Simulation summary

BaV3O8 in C2/m
functional: DFT-PBEsol
E_form: -2.63 eV/atom

CrP in I41md
functional: WC
computed band gap: 0.00 eV

Nb3VO10 in P1, +1.6% biaxial strain in the (001) plane, other dimensions held
functional: hybrid DFT (HSE06)
computed band gap: 3.40 eV

NiPtIn3 in P2/m, on the lattice of PtAuIn3
functional: mBEEF
electronic DOS in a window of about ±0.2 eV centered on the Fermi energy: 0.337 states/eV per atom

HfTe5 in Cmcm, -4.5% uniaxial strain along [100]
functional: rev-vdW-DF2
cell volume per atom: 32.3 A^3/atom
experiment: unstrained HfTe5 (Cmcm): volume 32.95 Å³/atom (diffraction)

Nb3TeI7 in P3m1
functional: rev-vdW-DF2
cell volume per atom: 31.7 A^3/atom

intermetallic AlPd3 in No. 221
functional: DFT-PBEsol
electronic DOS in a window of about ±0.4 eV centered on the Fermi energy: 0.723 states/eV per atom

intermetallic Sc3ZrPt2 in No. 123
functional: DFT (r2SCAN)
cell volume per atom: 19.6 A^3/atom

C6Al2Cl10N2S4 in No. 2, [001] axis strained uniaxially by +2%
functional: rVV10
effective mass of electrons: 2.01 m_0

C15 Pt2Pu
functional: rMS-RPBEl
remark: doubtful: the average over energy may be far from the value at the Fermi level itself, and can even change the other way
electronic DOS in a window of about ±0.2 eV centered on the Fermi energy: 2.602 states/eV per atom

calcium titanate-type magnesium aluminum oxide, biaxial ε∥ = +3.6%, (001) plane
functional: PET-MAD-S 1.6 (machine-learned potential)
cell volume per atom: 9.0 A^3/atom
experiment: unstrained MgAl2O4 (Fd-3m): volume 9.45 Å³/atom (diffraction)

beryllium cadmium mercury sulfide (BeCdHgS3) in No. 156
functional: SCAN
remark: doubtful: it includes the strain energy of another functional's geometry
E_form: -0.64 eV/atom